Simulation summary

trigonal Te (P3121) (+2% biaxial strain in the (0001) plane, other dimensions held) was studied in PBE+D3(BJ) (remark: without LO-TO splitting), where its maximum zone-center phonon frequency (no LO-TO splitting) equals 126 cm-1. Measurements on unstrained Te (P3121) find a highest zone-centre phonon of 141.2 cm⁻¹ (powder, Raman).